## tetragonal MgLiCsS₂ (space group I4̄m2, #119)
LAK results
ΔE_f: -1.64 eV atom⁻¹

## Be3Zn3S5Se (space group P3m1), +1% biaxial strain in the (0001) plane
PBEsol results
lowest q = 0 optical phonon frequency ν_opt (minus sign if imaginary): 46.26 cm^-1
mean clamped-ion dielectric constant: 5.881
isotropically averaged refractive index n(λ → ∞): 2.425
Δn (n_e − n_o): 0.021

## Heusler Co₂FeGe, under uniaxial strain of +2.4% in the [110] direction
r2SCAN results
volume: 11.7 Å³/atom

## tetragonal TlNi₂Pd (space group P4/mmm, #123)
MACE-MPA-0 (machine-learned potential) results
remark: without LO-TO splitting
top zone-centre optical mode: 188 cm^-1

## InHf₂C MAX phase
PBEsol results
volume: 17.2 Å³/atom

## tetragonal Au₂MgCa (space group P4/mmm, #123), strained +2.4% in shear between [100] and [001]
PET-MAD-S 1.6 (machine-learned potential) results
lowest q = 0 optical phonon frequency ν_opt (minus sign if imaginary): 55.69 cm^-1

## rhombohedral AuCs₂F (space group R3̄m, #166)
vdW-DF2 results
Debye temperature from elastic constants: 115.9 K

## delafossite AgAlO2 (space group R-3m), +0.8% biaxial strain in the (0001) plane
r2SCAN results
calculated bandgap: 1.88 eV
lab value: unstrained AgAlO2 (3-layer polytype, R-3m): band gap 3.2 eV (powder, diffuse reflectance)

## monoclinic NaK₃H₂O₂Cl₂ (space group Pm, #6)
r2SCAN results
maximum zone-centre phonon frequency ω_max of the modelled cell: 3784 cm^-1
energy relative to the composition-weighted average of K₂HOCl and Na₂HOCl in their P21/m forms: 12.50 meV per atom

## tetragonal Pd₃ZrSc₂ (space group P4/mmm, #123)
MACE-MPA-0 (machine-learned potential) results
ΔE_f: -0.79 eV atom⁻¹

## tetragonal NiSrSi (space group P4/nmm, #129), -0.5% (001) biaxial strain
r2SCAN results
lowest q = 0 optical phonon frequency ν_opt (minus sign if imaginary): 84.79 cm^-1

## orthorhombic Mg₂SO (space group Cmmm, #65), strained +3.6% in shear between [010] and [100]
r2SCAN results
lowest q = 0 optical phonon frequency ν_opt (minus sign if imaginary): 63.74 cm^-1
mean clamped-ion dielectric constant: 3.425
isotropically averaged refractive index n(λ → ∞): 1.851